Crystal, Space group, Case, Functional, Remark, Atomic volume [A^3/atom], expt.
RhIrO4, Cmmm, at 16 GPa, PBEsol, -, 9.9, -
SrAg2Si2, I4/mmm, at 4 GPa, LAK, -, 20.1, SrAg2Si2 (I4/mmm) at ambient pressure: volume 20.11 Å³/atom (diffraction)
GdGa3O6, Cm, -, PBEsol, -, 12.1, -
Ba2MnReSb4, I-4m2, +0.75% uniaxial strain along [110], SevenNet-0 (machine-learned potential), -, 30.1, -
CoNiAl2, P4/mmm, +1% biaxial strain in the (001) plane, EAM (force field), -, 11.7, -
ordered In0.4Ga0.6As, I-4m2, +0.75% uniaxial strain along [110], MACE-MPA-0 (machine-learned potential), -, 26.2, -
CdI2-type platinum(IV) selenide, -, -1.2% uniaxial strain along [1-100], r²SCAN+D3(BJ)-ATM, doubtful: it relaxed to a cell whose proportions differ from the given one's by over 8%, 21.6, unstrained PtSe2 (P-3m1): volume 20.18 Å³/atom (diffraction)
CuAlNBr, R3m, -, PET-OMat-S (machine-learned potential), -, 17.2, -